First-principles data

Compound & Space group & experimental value & Method & Average volume per atom [A^3/atom] \\
\hline
CsErZnTe3 & Cmcm & volume 35.01 Å³/atom (153 K, diffraction) & HSE06+D3 & 33.3 \\
monoclinic GeP & C2/m & volume 20.75 Å³/atom (90 K, diffraction) & rev-vdW-DF2 & 20.9 \\
CaZnOS & P63mc & - & optB86b-vdW & 17.2 \\
Cs2Cd3Te4 & Ibam & volume 37.08 Å³/atom (diffraction) & rev-vdW-DF2 & 38.2 \\
C15 HfCo2 & - & volume 13.68 Å³/atom (diffraction) & vdW-DF3-opt2 & 13.1 \\
B2 LuPd & - & volume 19.91 Å³/atom (diffraction) & optB88-vdW & 20.1 \\
β-NaFeO2 & - & volume 13.60 Å³/atom (diffraction) & r2SCAN+U & 13.6 \\
cubic RbBH4 & F-43m & - & revTPSS & 14.1 \\
ε-FeSi & P213 & - & optB86b-vdW & 10.9 \\
Nb5Si3 & I4/mcm & volume 15.91 Å³/atom (diffraction) & DFT (PBEsol) & 15.8 \\
orthorhombic BaBr2 & - & volume 33.90 Å³/atom (diffraction) & BLYP & 38.6 \\
Ni3P & I-4 & volume 10.98 Å³/atom (diffraction) & r2SCAN+rVV10 & 10.5 \\
antifluorite Mg2Ge & Fm-3m & - & revPBE & 22.6 \\
wittichenite BiCu3S3 & - & volume 19.26 Å³/atom (diffraction) & HSE06+D3 & 17.7 \\
Si & - & volume 20.02 Å³/atom (diffraction) & BEEF-vdW & 20.4 \\
CrCl2 & Pnnm & volume 22.88 Å³/atom (diffraction) & PET-OMat (a learned potential that was trained on PBE), at its own relaxed structure and not DFT's & 25.3 \\